First-principles data

MACE-MPA-0 (machine-learned potential) run on ordered Mg0.5Zn0.5O [No. 31], +3% [001] uniaxial strain finished: E_strained − E_unstrained = 4.628 meV atom⁻¹, uniaxial normal stress (compression negative) = 4.209 GPa
SevenNet-0 (machine-learned potential) run on rutile VO2, +0.8% (100) biaxial strain finished: volume per atom = 10.3 Å3/atom; vs measured: unstrained VO2 (P42/mnm): volume = 9.77 Å³/atom (diffraction)
PBE run on Hf2Zr2TiN5 [R-3m], +1% biaxial strain in the (0001) plane finished: volume per atom = 11.6 Å3/atom
PBEsol run on Re3Co3Pt2 [P-6m2], +2.25% shear strain between [11-20] and [0001] finished: net magnetic moment μ = 0.32 Bohr magnetons per atom
rev-vdW-DF2 run on Sn2SSe3 [P3m1] finished: heat of formation = -0.34 eV per atom
PBEsol run on Ge2 Ir1 Pt3 Si2 [No. 6] finished: volume per atom = 15.3 Å3/atom
PBEsol run on Ge2 Pb1 Si1 [No. 25] finished: volume per atom = 26.0 Å3/atom
PBEsol run on AuAgZn6 [R-3m], at 5 GPa finished: volume per atom = 13.8 Å3/atom
r2SCAN run on F4 Fe1 In2 [No. 139] finished: DOS within ~0.2 eV of EF = 0.563 states/eV per atom, spin polarization near the Fermi level = -93.32 %, max. atomic spin moment ms = 3.477 μB
r2SCAN+rVV10 run on Mo3 S3 Te5 W1 [No. 8] finished: lattice parameter a = 27.90 Å, lattice parameter b = 3.402 Å, length of lattice vector c = 5.863 Å, mass density = 7.303 g/cm^3, ⟨dNN⟩ = 2.532 Å, angle β between the conventional lattice vectors a and c = 99.81 deg
PBE0@PBE run on Bi1 Ca2 Nb1 O6 [No. 25] finished: calculated energy gap = 3.31 eV
PBEsol run on B4 Mn1 [No. 58], without spin polarization (remark: doubtful: it includes the strain energy of another functional's geometry) finished: energy relative to the FM-initialized state = 30.13 meV per Mn atom
r2SCAN+D3(BJ) run on S4 Te4 W3 Zr1 [No. 156] finished: heat of formation = -0.62 eV per atom
Stillinger-Weber (force field) run on ordered ZnSe0.4Te0.6 [No. 119], -3% [001] uniaxial strain finished: E_strained − E_unstrained = 4.378 meV atom⁻¹, uniaxial normal stress (compression negative) = -1.740 GPa
PBE+D3(BJ) run on AlBNP [P-6m2], -1.6% biaxial strain in the (0001) plane finished: volume per atom = 13.6 Å3/atom
LDA run on Ca1 Co5 Hf1 Ni5 [No. 35] finished: DOS within ~0.4 eV of EF = 1.331 states/eV per atom, spin polarization near the Fermi level = -40.76 %, max. atomic spin moment ms = 1.313 μB